Simulation summary

DFT (LDA) run on In₃GaP₃As (No. 8) finished: mean atomic volume = 24 A^3/atom
DFT (r2SCAN) run on cadmium cyanamide (No. 166) finished: cell parameter a = 3.547 Å, cell length c = 14.55 Å, ρ = 4.790 g/cm^3, average nearest-neighbor distance ⟨dNN⟩ = 1.514 Å, minimum first-shell distance around C = 1.228 Å, longest C–neighbour distance in the first coordination sphere = 1.228 Å [observed: a = 3.532, c = 14.555 Å (diffraction)]
hybrid DFT (HSE06) run on Re₂GaC (No. 160) finished: lowest optical phonon frequency at Γ (imaginary shown as negative) = -140.2 1/cm
DFT (r2SCAN) run on AgSc₄AlSe₈ (No. 111) (remark: without LO-TO splitting) finished: highest Γ-point phonon frequency = 356 1/cm
HISS run on MoPt₂Au₂ (No. 164) finished: calculated band gap = 0.0 eV
TM run on TaGe (No. 187) finished: mean atomic volume = 17 A^3/atom
HISS run on Cd2Zn3STe4 (R3m) finished: mean atomic volume = 29 A^3/atom
r²SCAN+D3(BJ) run on AuAlS₂ (No. 72) finished: average electron effective mass = 0.33 m0
mBEEF run on RuCo2NiSi8 (P4/mmm), +1% biaxial strain in the (001) plane (remark: doubtful) finished: mean density of states in a window of roughly ±0.4 eV centred on EF = 0.336 states/eV per atom
MS0 run on SrScAgS₃ (No. 63) finished: ΔHf = -1.6 eV per atom
SOGGA run on argyrodite Li₆PO₅Br finished: lowest optical phonon frequency at Γ (imaginary shown as negative) = 82.17 1/cm, ε∞ (isotropic average) = 2.955, long-wavelength refractive index n∞ averaged over polarisation directions = 1.719, linear birefringence (e-ray index minus o-ray index) = 0.000
PET-OMat-S (machine-learned potential) run on BAl₂InN₃P (No. 38) finished: ΔHf = -0.6 eV per atom
HSE12s run on LaRuCuB₂ (No. 119) finished: elastic constant C33 = 177.5 GPa, elastic constant C44 = 60.22 GPa, Poisson's ratio from the Hill-averaged bulk and shear moduli = 0.253, longitudinal wave velocity of the polycrystalline aggregate = 5.643 km s⁻¹, transverse elastic wave velocity in the polycrystal = 3.243 km s⁻¹, elastic Debye temperature θD = 439.5 K
hybrid DFT (HSE06) run on Pt2Cd (P-3m1) finished: calculated band gap = 0.0 eV
HISS run on CaFeRuGe₂ (No. 119) finished: mean density of states in a window of roughly ±0.2 eV centred on EF = 0.245 states/eV per atom, DOS spin polarization near EF = 19.86 %, maximum atom-resolved spin moment = 3.043 μ_B
DFT-PBEsol run on YTi₂Al₄ (No. 139) finished: incompressibility = 100 GPa